Calculated properties

When the (101) facet of CsMn2P2 in I4/mmm, No. 139 (7.4 Å film) is calculated with LDA, the net magnetic moment μ is 1.01 Bohr magnetons per atom.
We ran PBEsol on a (11-20) slab of MnSb (about 8 Å thick, with Ti for the outermost Mn) and found that its net magnetic moment μ is 0.92 Bohr magnetons per atom.
When the (001) facet of CoCu in Pmmn, No. 59 (10.0 Å film) is calculated with PBEsol, the net magnetic moment μ is 0.79 Bohr magnetons per atom.
When the (11-20) facet of CoPt2NiSi2 in R3m, No. 160 (7.7 Å film) is calculated with PBEsol, the net magnetic moment μ is 0.07 Bohr magnetons per atom.
We ran PBE on FeCoSi2 in P21, No. 4 and found that its net magnetic moment μ is 0.25 Bohr magnetons per atom.
We ran r2SCAN+rVV10 on a sheet of MnP2SnS6 in C2 (2 layers) and found that its net magnetic moment μ is 0.50 Bohr magnetons per atom.
When a (10-10) slab of FeSi (about 7 Å thick, with Ge for the outermost Si) is calculated with LDA, the net magnetic moment μ is 0.38 Bohr magnetons per atom.
When Co2Si in Pnma is calculated with LDA, the net magnetic moment μ is 0.24 Bohr magnetons per atom.
When a (110) film of FeRh (about 10 Å thick) is calculated with LDA, the net magnetic moment μ is 2.08 Bohr magnetons per atom.
We ran PBE on the (010) surface of BiVN2F2 in Cmmm (7.5 Å film) and found that its net magnetic moment μ is 0.02 Bohr magnetons per atom.
When a (110) slab of NiFe (about 10 Å thick, with Ru for the outermost Fe) is calculated with WC, the net magnetic moment μ is 1.36 Bohr magnetons per atom.
We ran LDA on the (101) facet of CuAl2-type CrSb2 (6.5 Å film) and found that its net magnetic moment μ is 0.81 Bohr magnetons per atom.
When the (110) facet of VNiSi in F-43m, No. 216 (7.8 Å film) is calculated with PBE, the net magnetic moment μ is 0.00 Bohr magnetons per atom.
We ran RPBE on TiNbO4 in I-4m2, No. 119 and found that its net magnetic moment μ is 0.10 Bohr magnetons per atom.
We ran PBE on the (100) facet of MnFeCo in Fmm2, No. 42 (4.1 Å film) and found that its net magnetic moment μ is 2.82 Bohr magnetons per atom.
We ran PW91 on the (110) surface of B2 CoFe in Pm-3m (11.9 Å film) and found that its net magnetic moment μ is 2.23 Bohr magnetons per atom.
When AgCoAlO3 in Imm2, No. 44 is calculated with r2SCAN (remark: not the ground state), the net magnetic moment μ is 0.50 Bohr magnetons per atom.
When Mn2CoPd in P4/mmm is calculated with vdW-DF2, the net magnetic moment μ is 2.26 Bohr magnetons per atom.
In experiments on Co (close-packed cubic, Fm-3m), the saturation moment per atom is 1.7 μB. When dhcp Co in P63/mmc is calculated with PBEsol, the net magnetic moment μ is 1.58 Bohr magnetons per atom.
When the (001) facet of pseudobrookite-type Ti3O5 (14.9 Å film) is calculated with r2SCAN, the net magnetic moment μ is 0.11 Bohr magnetons per atom.
We ran PBE+D3(BJ) on a sheet of HfZr2VSe8 in C2/m (2 layers) (remark: doubtful) and found that its net magnetic moment μ is 0.10 Bohr magnetons per atom.
We ran PBEsol on the (110) facet of Heusler VCo2Al (4.0 Å film) and found that its net magnetic moment μ is 0.00 Bohr magnetons per atom.
We ran PW91 on the (0001) facet of Fe2Mn in P-3m1, No. 164 (6.0 Å film) (remark: not the ground state; doubtful) and found that its net magnetic moment μ is 0.00 Bohr magnetons per atom.
When the (110) surface of Ni2MnIn in Fm-3m (4.3 Å film) is calculated with PBE, the net magnetic moment μ is 1.16 Bohr magnetons per atom.
When güggenite (MgCu2O3) is calculated with PW91 (remark: doubtful), the net magnetic moment μ is 0.00 Bohr magnetons per atom.
When VO2 in I41/amd, No. 141 is calculated with LDA, the net magnetic moment μ is 0.31 Bohr magnetons per atom.
When monoclinic NaNiO2 is calculated with HSE03, the net magnetic moment μ is 0.25 Bohr magnetons per atom.
In the lab, Ni0.5Mn0.5Al (alloy, Pm-3m) shows a saturation moment per atom of 0.385 μB (4 K, vibrating sample magnetometry). When MnNiAl2 in P4/mmm, No. 123 is calculated with LDA, the net magnetic moment μ is 0.48 Bohr magnetons per atom.
When the (100) surface of Mn2CoNiP2 in Pmn21 (3.4 Å film) is calculated with PBEsol, the net magnetic moment μ is 1.17 Bohr magnetons per atom.
We ran optB86b-vdW on alpha-TiCl3 and found that its net magnetic moment μ is 0.25 Bohr magnetons per atom.
When YCu2Er in Fm-3m, No. 225 is calculated with r2SCAN, the net magnetic moment μ is 0.73 Bohr magnetons per atom.
When TiAu2 in I4/mmm, No. 139 is calculated with PBEsol, the net magnetic moment μ is 0.10 Bohr magnetons per atom.